First-principles data

At the DFT-r2SCAN level, Al2RaF8 in I-42m shows a total magnetic moment per atom of 0.0 μB per atom.
At the DFT-r2SCAN level, CsNbP2O8 in C2/m (remark: without LO-TO splitting) shows an ω_max(Γ) of 1281 cm-1.
According to r2SCAN+rVV10, Tl2TeS2 in Cmc2_1 (remark: without LO-TO splitting) has an ω_max(Γ) of 330 cm-1.
At the r2SCAN, from the optical spectrum level, RhMg2Si in F-43m shows a Drude plasma energy ħω_p of 5.71 eV.
At the DFT-HSE06 level, CdCl2 in R-3m shows a calculated smallest direct gap of 5.12 eV. As measured, it has a band gap of 6.4 eV (single crystal, near-normal-incidence reflectance).
At the DFT-HSE06 level, SrNa2Se2 in P-3m1 shows a calculated energy gap of 3.4 eV.
According to DFT-r2SCAN, YAl2Ge2 in P-3m1 has a V/N of 21 Å^3/atom. As measured, it has a volume of 20.52 Å³/atom (diffraction).
At the DFT-r2SCAN level, CsAsTeO6 in P312 shows a total magnetic moment per atom of 0.0 μB per atom.
According to DFT-r2SCAN, Na2W4O13 in C2 has a density ρ of 6.28 g/cm3, an energy relative to competing phases of -2 meV atom⁻¹ and an E_coh per atom of 6.06 eV/atom.
At the DFT-r2SCAN level, NbCuO3 in R3c shows a ΔHf of -2.1 eV/atom.
According to DFT-r2SCAN, Na3PO4 in P-43n has a total magnetic moment per atom of 0.0 μB per atom.
According to DFT-r2SCAN, VO2F in Cc has a ΔHf of -2.6 eV/atom.
According to DFT-r2SCAN, Ta2O3F4 in P4/m has a calculated energy gap of 3.8 eV.
According to DFT-HSE06, Na4ZnPCl3 in P4/nmm has a calculated smallest direct gap of 2.03 eV.
According to DFT-r2SCAN, GaV3Nb2 in Cm has a V/N of 15 Å^3/atom.
At the DFT-r2SCAN level, CaAl2Si2O8 in P-4 shows a V/N of 14 Å^3/atom. Measurements on CaAl2Si2O8 (P-1) find a volume of 12.85 Å³/atom (diffraction).
According to r2SCAN+D4, hexagonal Ge2Sb2Te5 has a ΔHf of -0.1 eV/atom. Experiment gives Ge2Sb2Te5 (P-3m1) a formation enthalpy of -96.16 kJ/mol (layered tetradymite-like, 298 K, silver-saturated, extrapolated from 455-505 K, EMF of galvanic cells).
At the PBE0 level, LiAlH4 in I41/a shows a calculated energy gap of 5.8 eV.
According to DFT-PBE, BeZrB4 in Cmmm has a calculated energy gap of 0.0 eV.
At the derived from perturbation theory for the dielectric response (r2SCAN) level, MoO3 in Ima2 shows a highest principal index of refraction of 2.65 and a largest principal Born effective charge of Mo of 10.37 e.
At the DFT-r2SCAN level, PbHgNb6 in Pm-3 shows a V/N of 19 Å^3/atom.
At the DFT-r2SCAN level, CrVB2 in Amm2 shows a total magnetic moment per atom of 0.0 μB per atom.
According to DFT-HSE06, SrB2H6 in R-3 has a calculated smallest direct gap of 5.36 eV.
According to r2SCAN+rVV10, PbGa2SiS6 in P1 has a min. optical phonon freq. (Γ point) of 34 cm-1, an ω_max(Γ) with LO–TO splitting of 563 cm-1 and a mean infrared-active phonon frequency of 43 cm-1.